Zn3V2O8 (Cmce): theory against experiment

Thermal expansion at 300 K. Calculations give 11.2 10⁻⁶/K with DFT-r2SCAN and 10.5 10⁻⁶/K with r2SCAN, quasi-harmonic to first order. Experiment gives 18.1 10⁻⁶/K (298 to 873 K, mean coefficient).

Bulk modulus. Calculations give 133 GPa with r2SCAN+D4, 131 GPa with DFT-r2SCAN, 135 GPa with r2SCAN+rVV10 and 131 GPa with r2SCAN+U. Measurements give 120 GPa (orthorhombic ambient phase, 300 K, high-pressure synchrotron powder XRD) and 115 GPa (powder, high-pressure XRD to 15 GPa).

Band gap. Calculations give 3.41 eV with mBJ, 4.71 eV with G0W0 from r2SCAN, 4.99 eV with PBE0, 4.70 eV with an optimally tuned hybrid with spin-orbit coupling, 2.64 eV with DFT (LDA), 4.33 eV with DFT-HSE06, 4.70 eV with G0W0 with spin-orbit coupling, 3.04 eV with r2SCAN+rVV10, 4.70 eV with GW (G0W0 from r2SCAN), 6.10 eV with DD-RSH-CAM+SOC, 2.66 eV with DFT-PBE, 2.82 eV with AM05, 2.69 eV with DFT-PBEsol and 3.06 eV with DFT-r2SCAN. Measurements give 2.96 eV (powder, UV-vis absorption edge with integrating sphere).